Computed values

T′-La2CuO4 [I4/mmm], (100) surface, 9.9 Å film; MACE-MPA-0 (machine-learned potential); surface energy: 0.9 J/m²
GeSi₃C₃Sn [P3m1], neutral antisite carbon on the silicon sublattice (site 1 of 3), vs. pure elements, 32 atoms/cell; PBEsol; formation energy: 3.8 eV
K5Cl4I [C2/m], neutral Cl vacancy (site 1 of 2), 30-atom cell; PBEsol (remark: doubtful); net spin moment of the cell: 1 μB
B3 ZnO; AM05; volume: 12 Å³ per atom; vs experiment: ZnO (P63mc): volume = 11.90 Å³/atom (298 K, diffraction)
ordered MoS₀.₂₅Se₀.₂₅Te₁.₅, neutral antisite tellurium on the molybdenum sublattice (next to 2 Mo, 1 Se and 5 Te) in a sheet, 24-atom supercell; PBEsol; height between the outermost atoms: 10.96 Å; mean outward shift of the defect site's first shell of neighbours: 0.226 Å; largest shift of a host atom: 0.749 Å
CrOCl [Pmmn], sheet, thickness of 3 layers; HSEsol; calculated band gap: 3.2 eV; vs experiment: bulk CrOCl (Pmmn): band gap = 3.2 eV
In4O3Te3 [Cm], (010) surface, 4.2 Å film; LDA; ionization energy: 5.7 eV
ordered In₀.₄Ga₀.₆P [Imm2]; PBE; hole mass (harmonic mean over directions): 0.175 m_e; shear modulus (Hill average): 41.34 GPa; Young's modulus (Hill average): 103.2 GPa
Fe₃Co₂Ni [P4/mmm]; PBE; bulk modulus: 181 GPa
ordered CdS₀.₂Te₀.₈ [Cm], tellurium-site phosphorus (site 1 of 4), sublattice concentration 1/12; r2SCAN; substitution energy: 1.7 eV
Janus SnSSe, sheet, layer count 1; r2SCAN (remark: doubtful); electron affinity: 5.1 eV
ordered Ga₀.₂₅Al₀.₇₅N(112̄0) slab [P3m1], 6.3 Å thick film; PBE+D3; ionization energy: 5.9 eV
V3ReS8, sheet; PBE; electron affinity: 5.8 eV
rutile GeO₂ [P4₂/mnm]; HSE06@PBE; calculated band gap: 3.4 eV; vs experiment: band gap = 4.68 eV (rutile, 10 K, optical absorption)
CoNiGeSi [P21], (100) surface, 4.6 Å film; PBE; mean distance to the nearest neighbour: 2.359 Å; distance between the film's outermost nuclei: 3.148 Å; shortest distance between two atoms: 2.300 Å
NiGa2S4, neutral S vacancy (4-fold site) in a sheet, 28-atom cell; PBE; net spin moment of the cell: 4.002 μB; largest spin moment on one atom: 1.146 μB